Calculated properties

compound  symmetry  case  method  result  lab value
Mn3Al10  P63/mmc  -  PBEsol  unit-cell edge length a 7.451 Å; cell parameter along the c axis 7.723 Å  a = 7.543, c = 7.898 Å
In2Ag2Ca  Fmmm  -  PBEsol  unit-cell edge length a 6.084 Å; lattice parameter b 6.102 Å; cell parameter along the c axis 25.03 Å  -
Cr4ZnCuS8  I-4m2  -  r²SCAN  unit-cell edge length a 7.016 Å; cell parameter along the c axis 9.923 Å  -
In6YLa5  C2/m  -  r²SCAN  unit-cell edge length a 9.590 Å; lattice parameter b 16.67 Å; cell parameter along the c axis 5.548 Å  -
L12 Ni3Ge  -  Au_Ni, 8.33% Au  r²SCAN  unit-cell edge length a 3.589 Å; average bond length at the dopant site (12 nearest neighbors) 2.607 Å; per-atom volume change ΔV/V_0 4.846 %  -
gamma-H2CdO2  -  Zn_Cd, 1 in 6  r²SCAN  unit-cell edge length a 6.490 Å; lattice parameter b 10.13 Å; cell parameter along the c axis 3.380 Å; average bond length at the dopant site (6 nearest neighbors) 2.159 Å; per-atom volume change ΔV/V_0 -3.507 %  -
Ga5N3P2  R3m  Zn_Ga (site 3 of 5), 1 in 15  PBEsol  unit-cell edge length a 3.402 Å; cell parameter along the c axis 43.10 Å; average distance from the dopant site to its nearest neighbor 1.932 Å; per-atom volume change ΔV/V_0 -1.229 %  -
TaSiTe  P4/nmm  -  r²SCAN+rVV10  unit-cell edge length a 3.518 Å; cell parameter along the c axis 10.16 Å  -
Zn2EuSb2  P-3m1  under -2% of biaxial strain in the (0001) plane (on the ordered crystal's own axes)  PBEsol  unit-cell edge length a 4.388 Å; cell parameter along the c axis 7.393 Å  unstrained Zn2EuSb2 (P-3m1): a = 4.489 Å (powder, Guinier X-ray diffraction)
chalcopyrite ZnSiP2  I-42d  Ir_Si, 1 in 10  r²SCAN  unit-cell edge length a 5.354 Å; cell parameter along the c axis 10.57 Å; average bond length at the dopant site (4 nearest neighbors) 2.269 Å; per-atom volume change ΔV/V_0 0.156 %  -
Pd2In  Pnma  -  r²SCAN  unit-cell edge length a 5.674 Å; lattice parameter b 4.222 Å; cell parameter along the c axis 8.273 Å; density ρ 10.98 g/cc; average nearest-neighbor distance 2.727 Å; shortest nearest-neighbor distance 2.715 Å  -
H2MnPCO6  C2/m  Cd_Mn, 1 in 4  HSE06  unit-cell edge length a 6.121 Å; lattice parameter b 15.22 Å; cell parameter along the c axis 5.513 Å; average bond length at the dopant site (6 nearest neighbors) 2.318 Å; per-atom volume change ΔV/V_0 1.959 %  -